crystal, space group, system, experiment, method, remark, result
ZrTa6C7, C2/m, +3% biaxial strain in the (001) plane, -, DFT-r2SCAN, -, lattice constant a 14.28 Å; lattice constant b 3.274 Å; lattice constant c 7.698 Å; density 12.61 g/cm³; mean distance to the nearest neighbour 2.253 Å; shortest distance from Zr to its first shell of neighbours 2.316 Å
Mg2Zn2STe3, R3m, -, -, PET-OMat-S (machine-learned potential), -, formation energy -0.69 eV/atom
Yb4Sb2O, No. 139, -, -, DFT-PBEsol, -, volume 23.7 Å³/atom
La2CoAlO6, No. 148, -, -, TASK, -, mean electron effective mass 1.40 m_e
3R-copper indium oxide, -, [1-100] axis strained uniaxially by -1.5%, -, DFT-PBEsol, doubtful, shortest distance from O to its first shell of neighbours 1.825 Å; longest distance from O to its first shell of neighbours 1.825 Å
MgCd3Nb4Bi4, No. 38, in the MgCd3Hf4Bi4 lattice, -, r2SCAN-L, -, calculated band gap 0.00 eV
Heusler CeAu2In, -, -, volume 22.28 Å³/atom (diffraction), optPBE-vdW, -, volume 22.9 Å³/atom
MnFe11Ir4, No. 221, -, -, PET-OMat-S (machine-learned potential), -, volume 12.7 Å³/atom
Li3AcAs2, No. 164, -, -, DFT-HSE06, -, elastic constant C13 21.06 GPa; elastic constant C33 120.3 GPa; elastic constant C44 39.55 GPa; Poisson's ratio (Hill average) 0.196; longitudinal speed of sound in a polycrystal 4.373 km/s; transverse speed of sound in a polycrystal 2.689 km/s
AgInTe2, I-42d, +0.5% biaxial strain in the (100) plane, unstrained AgInTe2 (I-42d): volume 33.02 Å³/atom (diffraction), DFT-PBEsol, -, volume 33.1 Å³/atom
Cs2MnF6 (cesium hexafluoromanganate(IV)), No. 164, +2% biaxial (0001) strain at constant perpendicular cell length, -, vdW-DF-cx, -, calculated band gap 2.41 eV
Ta2VSiC4, P3m1, on the lattice of Ta2NbSiC4, -, WC, -, calculated band gap 0.00 eV
Fe3Ni2, No. 164, in the Al3Ni2 lattice, "unstrained Fe0.6Ni0.4 (alloy, Fm-3m): ordered moment 2.44 μB (polycrystal, for Fe, 298 K, disordered, neutron scattering)", optB88-vdW+SOC, -, "density of states within about 0.2 eV of the Fermi level 1.161 states/eV per atom; largest spin moment on one atom 2.809 μB; largest orbital moment on one atom, in size 0.078 μB"
NbOCl2, C2/m, -, NbOCl2 (C2): formation enthalpy -185.1 kcal/mol (298 K), r2SCAN+D3(BJ), -, formation energy -2.11 eV/atom
Cd4SnSiO8, P2/m, -, -, evGW@r2SCAN, -, calculated band gap 2.30 eV
Sr4Ca2SnGeTe8, C2/m, -, -, N12-SX, -, calculated band gap 2.22 eV
ZrVSi2O7, No. 5, opposite spins on successive (001) layers, -, DFT-r2SCAN, -, density 4.001 g/cm³; mean distance to the nearest neighbour 1.711 Å
AgAuGa2Se4, No. 39, -, -, DFT-r2SCAN, -, formation energy -0.42 eV/atom
KScS2, No. 5, -, "KScS2 (R-3m): volume 22.76 Å³/atom (292 K, diffraction)", DFT-PBEsol, -, volume 34.4 Å³/atom
Be3HgZn3S7, No. 160, -, -, OFR2, doubtful: it includes the strain energy of another functional's geometry, formation energy -0.84 eV/atom
InAlPAs, No. 31, in the InGaPAs lattice, -, DFT-PBEsol, without LO-TO splitting, highest zone-center phonon frequency 417 cm-1
SbOBr (antimony oxybromide), No. 129, biaxially strained by +3% in the (001) plane, -, r2SCAN+D3(BJ), -, "hole mass (harmonic mean over directions) 0.782 m_e; energy relative to the unstrained cell 17.61 meV/atom; mean in-plane stress, positive in tension 4.652 GPa"
Si7Ge2Sn5, No. 160, biaxially strained by -0.8% in the (10-10) plane, -, DFT-r2SCAN, -, "energy relative to the unstrained cell 1.601 meV/atom; mean in-plane stress, positive in tension -1.197 GPa"
GaAl2N3, No. 156, -, -, SevenNet-l3i5 (machine-learned potential), -, volume 11.0 Å³/atom
CoGaGe, Pnma, -, -, vdW-DF-cx, -, density of states within about 0.4 eV of the Fermi level 0.596 states/eV per atom
LaMg5, No. 216, -, -, BEEF-vdW, -, calculated band gap 0.00 eV
2H-tungsten disulfide, No. 194, -, WS2 (P63/mmc): Young's modulus 302.4 GPa (monolayer), rev-vdW-DF2, -, shear modulus (Hill average) 43.55 GPa; Young's modulus (Hill average) 105.1 GPa; elastic constant C11 243.9 GPa; elastic constant C12 53.71 GPa; elastic constant C13 10.79 GPa
Hf3TiS8, No. 166, -, -, r2SCAN+D3(BJ), -, bulk modulus 39 GPa
Au4Ag, No. 87, -, -, SevenNet-l3i5 (machine-learned potential), -, volume 18.1 Å³/atom
InBiV2O8, No. 82, -, -, M06-SX, -, calculated smallest direct gap 4.136 eV
HfPtS4, C2/m, -, -, HSE06+D3(BJ), -, calculated band gap 1.36 eV
Sc2TiO, No. 194, -, -, DFT-r2SCAN, -, formation energy -1.57 eV/atom